At the DFT-r2SCAN level, K2BeICl3 (P21) shows a net magnetic moment μ of 0.00 μB per atom.

At the DFT-r2SCAN level, SrLa2Zn3Sn3 (P63/mcm) shows a maximum magnetic moment on an individual atom of 0.10 Bohr magnetons, a μ_0M_s of 0.04 T, a modulus of the electron spin polarization P(E$_{F}$) of 25 % and a lowest energy among non-FM spin configurations, referenced to FM of 3 meV per magnetic atom.

At the DFT-r2SCAN level, KLi$_{2}$SrAs$_{2}$ (P-3m1) (spin-paired calculation) shows an enthalpy of formation of -0.82 eV per atom.

According to DFT-r2SCAN, Al$_{2}$O(CN$_{2}$)$_{2}$ (P6$_{3}$/mmc) has a calculated smallest valence-to-conduction band separation at the same k-point of 4.53 eV.

According to DFT-r2SCAN, CdFe$_{2}$S$_{4}$ (Pc) has a volumetric mass density of 3.70 g/cm^3 and a cohesive energy E$_{c}$ of 3.76 eV per atom.

At the r²SCAN+rVV10 level, KNi2TeO6 (Ama2) shows an enthalpy of formation of -1.34 eV per atom.

At the r²SCAN+U level, MnCr$_{2}$O$_{5}$ (Cc) shows a calculated smallest valence-to-conduction band separation at the same k-point of 0.49 eV.

At the DFT-r2SCAN level, Co$_{6}$H (C2/m) shows a volume per atom of 9.6 A^3/atom.

Measurements on Ag3SI (R3) find a volume of 23.27 Å³/atom (diffraction). At the r²SCAN+rVV10 level, silver sulfide iodide (R3) shows a volume per atom of 23.0 A^3/atom.

At the r²SCAN+U level, nickel dioxide (R-3m) shows an average sound velocity v$_{m}$ of 1.83 km s⁻¹, a fastest elastic wave speed in any crystal direction of 8.70 km s⁻¹, a slowest speed of sound in any crystal direction of 1.03 km s⁻¹, an acoustic impedance Z (polycrystal) of 24.4 MRayl and a Cahill–Watson–Pohl κ$_{L}$,min at T = 300 K of 1.13 W/m·K.

At the r²SCAN+rVV10 level, ScSbTe (P4/nmm) shows an enthalpy of formation of -1.00 eV per atom.

At the r²SCAN+rVV10 level, Li7SbTe2 (Cmcm) shows an enthalpy of formation of -0.98 eV per atom.